DFT results

[PET-OMAD-S (machine-learned potential)] Na2SnZrS4 (P2/m, no. 10), fixed Na2SnZrSe4 cell (remark: without LO-TO splitting): highest phonon wavenumber at q = 0 (without LO–TO splitting) = 277 1/cm
[HISS] TiWTaC3 (P3m1, no. 156) (remark: without LO-TO splitting): highest phonon wavenumber at q = 0 (without LO–TO splitting) = 705 1/cm
[MEAM (force field)] Pt2Mo-type VNi2 (Immm, no. 71), (001)-plane biaxial strain: -0.8% (remark: doubtful: it relaxed to a cell whose proportions differ from the given one's by over 8%; without LO-TO splitting): highest phonon wavenumber at q = 0 (without LO–TO splitting) = 394 1/cm
[PET-MAD-S 1.6+D3(BJ) (machine-learned potential)] Ca3MgPSbI2 (Pm) (remark: without LO-TO splitting): highest phonon wavenumber at q = 0 (without LO–TO splitting) = 295 1/cm
[PBEsol] Na2WO4 (Fd-3m) (remark: without LO-TO splitting): highest phonon wavenumber at q = 0 (without LO–TO splitting) = 924 1/cm; vs measured: highest zone-centre phonon = 925 cm⁻¹ (cubic spinel, powder, 300 K, Raman spectroscopy)
[HISS] MgRh2NiC (P4/mmm) (remark: without LO-TO splitting): highest phonon wavenumber at q = 0 (without LO–TO splitting) = 465 1/cm
[r2SCAN] LaNbO4 (lanthanum orthoniobate) (I41/amd, no. 141) (remark: without LO-TO splitting): highest phonon wavenumber at q = 0 (without LO–TO splitting) = 876 1/cm; vs measured: LaNbO4 (monoclinic fergusonite, C2/c): highest zone-centre phonon = 803.4 cm⁻¹ (powder, 300 K, Raman spectroscopy)
[EAM (force field)] WMo2 (P-1), +3% biaxial strain in the (010) plane, other dimensions held (remark: without LO-TO splitting): highest phonon wavenumber at q = 0 (without LO–TO splitting) = 256 1/cm
[HSE06] Zn2ScAl3O8 (R-3m, no. 166) (remark: without LO-TO splitting): highest phonon wavenumber at q = 0 (without LO–TO splitting) = 738 1/cm
[PET-OMat-S+D3(BJ) (machine-learned potential)] BiAs3S2Te4 (R3m, no. 160) (remark: without LO-TO splitting): highest phonon wavenumber at q = 0 (without LO–TO splitting) = 235 1/cm
[BLYP] ordered Mg0.5Hg0.5Te (Pmn21, no. 31) (remark: without LO-TO splitting): highest phonon wavenumber at q = 0 (without LO–TO splitting) = 230 1/cm
[PBEsol] W8Al3B (P422) (remark: without LO-TO splitting): highest phonon wavenumber at q = 0 (without LO–TO splitting) = 575 1/cm
[r2SCAN] Al3AsSb2 (I-4m2, no. 119), [001] axis strained uniaxially by -3% (remark: without LO-TO splitting): highest phonon wavenumber at q = 0 (without LO–TO splitting) = 357 1/cm
[HSE06+D3(BJ)] AsF4 (P1, no. 1) (remark: without LO-TO splitting): highest phonon wavenumber at q = 0 (without LO–TO splitting) = 769 1/cm
[LDA] Ba2CdWO6 (I4/m) (remark: without LO-TO splitting): highest phonon wavenumber at q = 0 (without LO–TO splitting) = 834 1/cm; vs measured: Ba2CdWO6 (Fm-3m): highest zone-centre phonon = 845 cm⁻¹ (powder, Raman)
[r2SCAN+rVV10] In2GaF5 (I4mm, no. 107), under uniaxial strain of +2% in the [110] direction, other dimensions fixed (remark: without LO-TO splitting): highest phonon wavenumber at q = 0 (without LO–TO splitting) = 590 1/cm
[PET-OMAD-S (machine-learned potential)] Sc3TlC (Pm-3m) (remark: without LO-TO splitting): highest phonon wavenumber at q = 0 (without LO–TO splitting) = 437 1/cm
[PET-MAD-S 1.6 (machine-learned potential)] RbLi2Sb (R-3m, no. 166) (remark: without LO-TO splitting): highest phonon wavenumber at q = 0 (without LO–TO splitting) = 390 1/cm
[r2SCAN] V2CrFe (Fm-3m, no. 225) (remark: without LO-TO splitting): highest phonon wavenumber at q = 0 (without LO–TO splitting) = 310 1/cm
[PET-OMat-S (machine-learned potential)] Ba2LiMgAu4Zn4 (C2/m) (remark: without LO-TO splitting): highest phonon wavenumber at q = 0 (without LO–TO splitting) = 249 1/cm
[r2SCAN] rock salt cadmium monoxide, (001)-plane biaxial strain: +1.6% (remark: without LO-TO splitting): highest phonon wavenumber at q = 0 (without LO–TO splitting) = 309 1/cm; vs measured: unstrained CdO (rocksalt, Fm-3m): highest zone-centre phonon = 262 cm⁻¹ (infrared measurements)
[MACE-MPA-0 (machine-learned potential)] NiAuIn (Imma, no. 74) (remark: without LO-TO splitting): highest phonon wavenumber at q = 0 (without LO–TO splitting) = 212 1/cm
[rVV10] HfTi2Te6 (P-31m), -3% biaxial strain in the (0001) plane (remark: without LO-TO splitting): highest phonon wavenumber at q = 0 (without LO–TO splitting) = 238 1/cm
[PBEsol] Ruddlesden–Popper antiperovskite Li7O2Br3 (remark: without LO-TO splitting): highest phonon wavenumber at q = 0 (without LO–TO splitting) = 580 1/cm